First-principles data

formula	symmetry	system	functional	average volume per atom [A^3/atom]	measured
orthorhombic NdNiAl	Pnma	-	r2SCAN meta-GGA	19.2	-
cubic Tl₃AsSe₄	I-43m	-	r2SCAN meta-GGA	31.0	-
orthorhombic Y₂Te₂S	Immm	-	r²SCAN+rVV10	30.9	-
monoclinic CdP₂O₆	C2/c	-	r²SCAN+rVV10	13.3	CdP2O6 (Pbca): volume 12.86 Å³/atom (diffraction)
cubic CaPt	Pm-3m	-	DFT (PBE)	21.3	-
CsBe2AlS4	Ima2	-	r²SCAN+rVV10	24.9	-
tetragonal CaSiO₃	I4/mcm	-	r2SCAN meta-GGA	9.1	CaSiO3 (P-1): volume 13.26 Å³/atom (diffraction)
KSi2N3	C2	no spin	r²SCAN+rVV10	12.7	-